Calculated properties

| formula | space group | system | experiment | functional | remark | result |
|---|---|---|---|---|---|---|
| Sr₂CuP₂O₈ | C2/m | - | - | PBEsol+SOC | not the ground state | maximum site-projected spin moment 0.602 μ_B; maximum magnitude of the site-projected orbital moment 0.031 μ_B |
| Mg2CrCo3S8 | R-3m | - | - | BEEF-vdW | not the ground state | maximum site-projected spin moment 2.816 μ_B |
| RhFeNi₂O₆ | R3 | - | - | r2SCAN meta-GGA | - | maximum site-projected spin moment 3.871 μ_B |
| NiYb | - | (010) surface slab, around 10 angstroms thick, outermost nickel swapped out for platinum | - | DFT (PBEsol) | - | maximum site-projected spin moment 0.180 μ_B |
| cubic pyrochlore Ca₂Ta₂O₇ | - | substitutional carbon on the oxygen site (next to 4 Ca), 1 in every 28 substituted | - | r2SCAN meta-GGA | doubtful: two programs disagree under PBEsol | maximum site-projected spin moment 1.328 μ_B |
| rhombohedral Ba₂BiTaO₆ | - | substitutional lutetium on the tantalum site, 1 in every 4 substituted | - | r²SCAN+rVV10 | - | maximum site-projected spin moment 0.178 μ_B |
| GdTe2 | P4/nmm | (100) surface, 11.0 Å film | - | r2SCAN meta-GGA | - | maximum site-projected spin moment 6.790 μ_B |
| Fe₂Co₂PtNi | P3̄m1 | (101̄0) facet, slab thickness = 14.0 Å | - | HISS | - | maximum site-projected spin moment 3.501 μ_B |
| Sr3FeN3 | P63/m | - | - | HSEsol | - | maximum site-projected spin moment 2.033 μ_B |
| VW₄O₁₂ | I4/mmm | - | - | HSEsol | - | maximum site-projected spin moment 1.951 μ_B |
| La2NiPtO6 | P21/c | (010) surface, 5.7 Å film | - | r²SCAN+rVV10 | - | maximum site-projected spin moment 0.796 μ_B |
| L12 MnPt₃ | Pm3̄m | (311) facet, slab thickness = 4.7 Å | - | DFT (PBEsol) | doubtful: the result may have an error that comes from the set-up or the analysis | maximum site-projected spin moment 3.826 μ_B |
| Mn5O8 | R-3m | - | Mn5O8 (C2/m): ordered moment 2.4 μB (for Mn, 9 K, neutron powder diffraction) | HSE06 hybrid DFT | - | maximum site-projected spin moment 4.431 μ_B |
| CoO | P6₃mc | (101̄0) facet, slab thickness = 4.7 Å | - | HSE06 hybrid DFT | not the ground state | maximum site-projected spin moment 2.612 μ_B |
| Pd₉NiSn₂ | P4/mmm | substitutional lead on the tin site, 1 in every 4 substituted | - | rev-vdW-DF2 | doubtful | maximum site-projected spin moment 0.099 μ_B |
| KMnCl₃ | P2₁/m | - | KMnCl3 (orthorhombic, Pnma): ordered moment 3.78 μB (for Mn, 1.4 K) | HISS | not the ground state | maximum site-projected spin moment 4.541 μ_B |